With DFT (LDA), we obtain for rhombohedral ordered CdSnS$_{0.5}$Se$_{1.5}$ (R3m, rhombohedral) (+2% equibiaxial strain in (10$\bar{1}$0), other strain components zero) an energy relative to the unstrained structure of 7.933 meV/atom and an average in-plane stress (tensile positive) of 2.800 GPa. Calculations on monoclinic ordered GaAs$_{0.5}$P$_{0.5}$ (Cm, monoclinic) (uniaxial [001] strain of +2%) with GFN1-xTB (tight binding) yield an atomic volume of 23.5 Å3/atom. Experiment gives unstrained W (Im-3m) a volume of 15.85 Å³/atom (diffraction). With EAM (force field), we obtain for wolfram (-0.75% biaxial strain parallel to (110)) an atomic volume of 15.3 Å3/atom. Calculations on rhombohedral ordered Sn$_{0.2}$Ge$_{0.4}$Si$_{0.4}$ (R3m, rhombohedral) (-2.4% biaxial strain parallel to (0001)) with DFT-PBE yield a unit-cell parameter a of 3.975 angstrom, a lattice parameter c of 51.94 angstrom, a mass density of 4.487 g cm⁻³, an average distance from each atom to its closest neighbor of 2.461 angstrom, a d$_{min}$(Sn–first shell) of 2.601 angstrom and a maximum distance from Sn to its first-shell neighbors of 2.755 angstrom.